DFT results

braunite Mn7SiO12 was studied in HSEsol, where its elastic constant C33 equals 344 GPa, its elastic constant C44 equals 88.1 GPa and its elastic constant C66 equals 64.4 GPa.
cubic Laves phase Pt2La was studied in DFT-r2SCAN, where its volume equals 20 Å³ per atom. In the lab, it shows a volume of 19.58 Å³/atom (diffraction).
rutile ZnF2 was studied in PET-OMAD, Reuss's bound at 300 K, on a structure that the potential relaxed and DFT didn't, where its bulk modulus equals 99 GPa. In the lab, it shows a bulk modulus of 109.57 GPa (rutile, 298 K, isothermal, Hill average of single-crystal constants, ultrasonic pulse).
Within r2SCAN0, monoclinic Mo10K3O30 (space group C2/m) is found to have a volume of 14 Å³ per atom. As measured, it has a volume of 14.08 Å³/atom (diffraction).
zinc-blende BP (space group F-43m) (on the r2SCAN structure) was studied in QSGW with the vertex, where its computed band gap equals 2.2 eV. Measurements on it find a band gap of 2.0 eV (300 K).
Within BLYP, scheelite WSrO4 (space group I4_1/a) (remark: the highest polar mode's) is found to have a TO phonon at Γ of 767 cm⁻¹.
Within optB86b-vdW, W5Si3-type V5Si3 is found to have a lattice constant a of 9.361 Å and a lattice constant c of 4.705 Å. In experiments on V5Si3 (I4/mcm), a = 9.41, c = 4.747 Å (W5Si3 type).
hexagonal GaTi2 (space group P6_3/mmc) was studied in DFT-PBE, where its lattice constant a equals 4.531 Å and its lattice constant c equals 5.466 Å. In experiments on GaTi2 (P63/mmc), a = 4.514 Å (B8_2 (Ni2In type)).
Heusler GaHfNi2 was studied in optB86b-vdW, where its energy of formation equals -0.6 eV per atom.
Within optB86b-vdW, monoclinic Ta2Rb3AsS11 (space group Cc) is found to have a lattice constant a of 14.481 Å, a lattice constant b of 12.782 Å, a lattice constant c of 9.577 Å and a cell angle β of 99.20 degrees.
orthorhombic Cu3YBa2O7 (space group Pmmm) was studied in r2SCAN+rVV10, where its bulk modulus equals 134 GPa. In experiments on Cu3YBa2O7 (Pmmm), the bulk modulus is 72.5 GPa (200 K, bulk YBCO with microcracks).
Within DFT-PBEsol, tetragonal GdC2 (space group I4/mmm) is found to have a volume of 14 Å³ per atom.
orthorhombic Nd2Te3 (space group Pnma) was studied in BLYP, where its energy of formation equals -1.5 eV per atom. Experimentally, Nd2Te3 (phase not stated) has a formation enthalpy of -190 kcal/mol (298 K).
Within r2SCAN+rVV10, monoclinic In2Li2SiS6 (space group Cc) is found to have a lattice constant a of 12.096 Å, a lattice constant b of 6.995 Å, a lattice constant c of 12.076 Å and a cell angle β of 110.23 degrees. When In2Li2SiS6 (Cc) is measured, a = 12.074, b = 7.022, c = 12.08 Å (single crystal, 296 K, single-crystal diffraction, on the paper's own axes).
tetragonal NiMn (space group P4/mmm) was studied in HSEsol, where its net moment equals 2.5 μB per atom.
cubic KF (space group Fm-3m) was studied in r2SCAN+rVV10, where its lattice constant a equals 5.280 Å. Experimentally, it has a = 5.34 Å (298 K, x-ray diffraction).
Within B3LYP, cubic CeB6 (space group Pm-3m) is found to have a volume of 10 Å³ per atom. As measured, it has a volume of 10.16 Å³/atom (338 K, diffraction).
Within vdW-DF-cx, MgCu2-type Al2Gd is found to have an energy of formation of -0.6 eV per atom.
YVO4 (space group I41/amd) was studied in r2SCAN0, where its volume equals 13 Å³ per atom. In experiments on it, the volume is 13.28 Å³/atom (diffraction).
Within optB88-vdW, α-Fe2SiO4 is found to have a spin moment of Fe of 3.35 μB. Measurements on it find an ordered moment of 4.4 μB (single crystal, for Fe, single-crystal neutron diffraction).
cubic SnBaO3 was studied in DFT-HSE06 (remark: of the electrons alone, at long wavelengths), where its refractive index equals 2.02 and its birefringence equals 0.000. Experiment gives it a refractive index of 2.09 (cubic perovskite, single crystal, at 600 nm).
L12 AuCu3 (space group Pm-3m) was studied in rev-vdW-DF2, where its elastic constant C33 equals 185 GPa, its elastic constant C44 equals 67.2 GPa and its elastic constant C66 equals 67.2 GPa. When AuCu3 (Pm-3m) is measured, the C44 is 66.3 GPa (fcc, single crystal, ordered).
Within r2SCAN+D4, bixbyite La2O3 is found to have a volume of 18 Å³ per atom. In the lab, La2O3 (Ia-3) shows a volume of 18.62 Å³/atom (diffraction).
Within r2SCAN+D3, Mn3Al2Si3O12 (space group Ia-3d) (remark: D3 may have made this false) is found to have an energy of formation of -2.8 eV per atom. Experimentally, it has a formation enthalpy of -5686.9 kJ/mol (spessartine, 298 K).